How well do first-principles methods describe Ca3GeN (Pm-3m)?

Volume
- calculated, DFT-LDA: 20.66 Å³/atom
- calculated, GGA-PBE: 22.36 Å³/atom
- calculated, SevenNet-0 (machine-learned potential): 22.57 Å³/atom
- calculated, PET-OMAD-S (machine-learned potential): 21.47 Å³/atom
- calculated, r2SCAN+rVV10: 21.82 Å³/atom
- calculated, MS2: 21.82 Å³/atom
- calculated, r2SCANh: 22.01 Å³/atom
- calculated, r²SCAN: 22.01 Å³/atom
- calculated, LAK: 22.47 Å³/atom
- calculated, PET-OMat-S (machine-learned potential): 22.43 Å³/atom
- calculated, vdW-DF-C09: 21.56 Å³/atom
- calculated, SevenNet-l3i5 (machine-learned potential): 22.47 Å³/atom
- calculated, GGA-PBEsol: 21.51 Å³/atom
- calculated, PW91: 22.36 Å³/atom
- measured: 21.53 Å³/atom (diffraction)

Lattice constant a
- calculated, GGA-PBE: 4.823 Å
- calculated, GGA-PBEsol: 4.755 Å
- calculated, r²SCAN: 4.791 Å
- measured: 4.757 Å (powder X-ray diffraction)